Calculated properties

* Zr3Si4Se in Pmmn, #59: r2SCAN meta-GGA formation enthalpy -0.9 eV/atom
* CsSr2Ni2Ir4Ge2Si2As2 in I4/mmm: r2SCAN meta-GGA formation enthalpy -0.7 eV/atom
* CaGaGeN3 in Cc: HSE06 hybrid DFT cell volume per atom 13 Å^3/atom
* MoVLiS4 in Pmma, #51: r2SCAN meta-GGA G 44 GPa, elastic modulus (E) 109 GPa
* Ta5Te4 in I4/m, (110) surface, slab: large: r2SCAN meta-GGA (remark: relaxed again to a c axis 13% longer than its try's) H adsorption energy (r2SCAN) -0.16 eV, N adsorption energy (r2SCAN) 0.00 eV, E_ads(H) − E_ads(N) (r2SCAN) -0.15 eV
* Ni3Y in P3m1, #156: r2SCAN meta-GGA formation enthalpy -0.3 eV/atom
* Nd4TlTe3 in I4/mmm, #139: r2SCAN+rVV10 (remark: 4f moments left out) net spin moment 0.0 Bohr magnetons per atom
* Lu2Si2O7 (lutetium disilicate) in Fd-3m, #227: HSE06 hybrid DFT cell volume per atom 10 Å^3/atom [observed: Lu2Si2O7 (C2/m): volume = 12.51 Å³/atom (293 K, diffraction)]
* Zr5As3O(10-11) in P63/mcm, #193: r2SCAN meta-GGA surface energy 1.4 J/m2
* LuTiO3 in Pnma: r2SCAN meta-GGA net spin moment 0.2 Bohr magnetons per atom
* Cu6Al19Se32 in Cm: r2SCAN meta-GGA formation enthalpy -0.9 eV/atom
* Hf4Si3As5 in P-42m: r2SCAN meta-GGA B0 129 GPa
* Zr6In2C3S6 in R-3, #148: r2SCAN meta-GGA formation enthalpy -1.3 eV/atom
* GaPtHf in P-62c, #190: r2SCAN meta-GGA net spin moment 0.0 Bohr magnetons per atom
* Zn6Si5O16 in I-43m, #217: r2SCAN meta-GGA crystallographic density Dx 3.72 g/cm³, cohesive energy of the solid 5.21 eV/atom
* SrNi2AlSi in P4/nmm: r2SCAN meta-GGA G 31 GPa, elastic modulus (E) 73 GPa
* CuZn2GaTe4 in I-42m, (101) surface: r2SCAN+rVV10 surface energy 0.6 J/m2
* Hg2Ba9Te9 in P4/mmm, #123: r2SCAN+rVV10 formation enthalpy -1.9 eV/atom
* W2Rb3O8 in C2/m, #12: r2SCAN meta-GGA (remark: the magnetic order is undecided) maximum magnetic moment on an individual atom 0.43 μB, saturation magnetization 0.05 T
* In2ScTl3Se6 in I4/mcm, #140: r2SCAN+rVV10 G 14 GPa, elastic modulus (E) 36 GPa
* ZnSb2O4 in P42/mbc: r2SCAN meta-GGA elongation of the equilibrium crystal habit 2.14, equilibrium crystal shape (ECS) flatness 1, Wulff area fraction of the main facet family 61 %, surface energy weighted by Wulff facet area fractions 0.33 J/m2, ΔEf (5 nm particle) -1.433 eV/atom, Wadell sphericity of the Wulff polyhedron 0.82
* Cu2NiTh(10-11) in R-3m, #166, nonmagnetic calculation: r2SCAN meta-GGA surface energy 1.5 J/m2
* Th2YC6 in C2/c, #15: r2SCAN meta-GGA formation enthalpy -0.4 eV/atom
* AlNi5P(101) in P4/mmm, #123, nonmagnetic calculation: DFT-LDA workfunction 4.7 eV
* Ta6W5Bi2 in I4/mmm: r2SCAN meta-GGA formation enthalpy 0.0 eV/atom
* AlBeHgCuTe4 in P2221, #17: r2SCAN+rVV10 B0 55 GPa
* Bi8Se in P21/m, #11: r2SCAN+rVV10 formation enthalpy 0.0 eV/atom
* HfMg2Te4 in Cmmm, #65: HSE06 hybrid DFT theoretical band gap Eg 0.7 eV
* Co4Ti3Sb3 in Imm2, #44: r2SCAN meta-GGA G 80 GPa, elastic modulus (E) 205 GPa
* In14CrGe6S28 in P-1: r2SCANh (remark: the magnetic order is undecided) maximum magnetic moment on an individual atom 3.51 μB, saturation magnetization 0.04 T
* Co2MoAl in Fm-3m: r2SCAN meta-GGA maximum magnetic moment on an individual atom 1.35 μB, saturation magnetization 0.69 T, magnitude of the spin polarisation P at the Fermi energy 95 %, energy change from FM to the most stable non-FM ordering 115 meV per magnetic atom
* HfMgGd2O6 in P21/c, #14: r2SCANh formation enthalpy -3.6 eV/atom